Calculated properties

Task: estimate the LDA result for bcc Co.
Answer: volume 10.2 Å³ per atom
Experimentally, Co (Fm-3m) has a volume of 11.13 Å³/atom (291 K, diffraction).

Q: What does rev-vdW-DF2 give for hexagonal MoVSe₄ (P6̄m2)?
A: The volume is 20.3 Å³ per atom.

Task: estimate the PBEsol result for Ta3VO10 (Pm).
Answer: volume 13.4 Å³ per atom

Q: What does PBE give for ferroelectric LiNbO₃ (at p = 1.5 GPa)?
A: The volume is 10.8 Å³ per atom.
In experiments on LiNbO3 (R3c) at ambient pressure, the volume is 10.62 Å³/atom (293 K, diffraction).

Task: estimate the PBE result for orthorhombic CuGeO₂ (Cmc2₁) ((001) biaxial strain, ε = -3%).
Answer: volume 11.8 Å³ per atom

Task: estimate the PET-MAD-S 1.6+D3(BJ) (machine-learned potential) result for ScInAlN3 (P21).
Answer: volume 13.1 Å³ per atom

Task: estimate the MACE-MPA-0 (machine-learned potential) result for rhombohedral ordered Sn₀.₅Ge₀.₅ (R3m).
Answer: volume 29.4 Å³ per atom

Task: estimate the GFN1-xTB (tight binding) result for zinc blende AlP.
Answer: volume 21.5 Å³ per atom

Q: What does SevenNet-0 (machine-learned potential) give for orthorhombic ordered Ta₀.₂₅Nb₀.₇₅N (Pmm2)?
A: The volume is 11.1 Å³ per atom.

Task: estimate the PBE result for monoclinic PdNi₃Ge₂Si₂ (Pm) (at p = 3 GPa).
Answer: volume 13.4 Å³ per atom

Q: What does rVV10 give for monoclinic CdSiSe₃ (Cm) (at p = 1.5 GPa)?
A: The volume is 24.6 Å³ per atom.

Task: estimate the PBE result for trigonal ordered Hg₀.₅Zn₀.₅S₀.₈₇₅Se₀.₁₂₅ (P3m1) (-4.5% axial strain in the [0001] direction).
Answer: volume 23.4 Å³ per atom

Task: estimate the PBEsol result for tetragonal BaAlS₂F (P4/mmm).
Answer: volume 18.7 Å³ per atom

Task: estimate the PBE result for Ca3MgF8 (Cmmm) (-1% biaxial strain in the (010) plane).
Answer: volume 12.9 Å³ per atom

Task: estimate the r2SCAN result for tetragonal Zr₃Ga₂ (P4/mbm).
Answer: volume 19.9 Å³ per atom
In the lab, it shows a volume of 19.94 Å³/atom (diffraction).

Q: What does PET-OMat-S+D3(BJ) (machine-learned potential) give for wurtzite ZnO?
A: The volume is 12.1 Å³ per atom.
Measurements on ZnO (P63mc) find a volume of 11.90 Å³/atom (293 K, diffraction).